Computed values

Calculations on face-centered cubic Rh with PBEsol yield a volume of 14 Å³ per atom. In experiments on it, the volume is 13.75 Å³/atom (diffraction). Calculations on V2O5 in I4/mmm with PBE yield a volume of 15 Å³ per atom. Experiment gives V2O5 (Pmmn) a volume of 12.65 Å³/atom (diffraction). Calculations on In3P2As in Pmn2_1 with PBEsol yield a volume of 26 Å³ per atom. With PBE+D3(BJ), we obtain for AuGaCl4 in C2/m a volume of 23 Å³ per atom.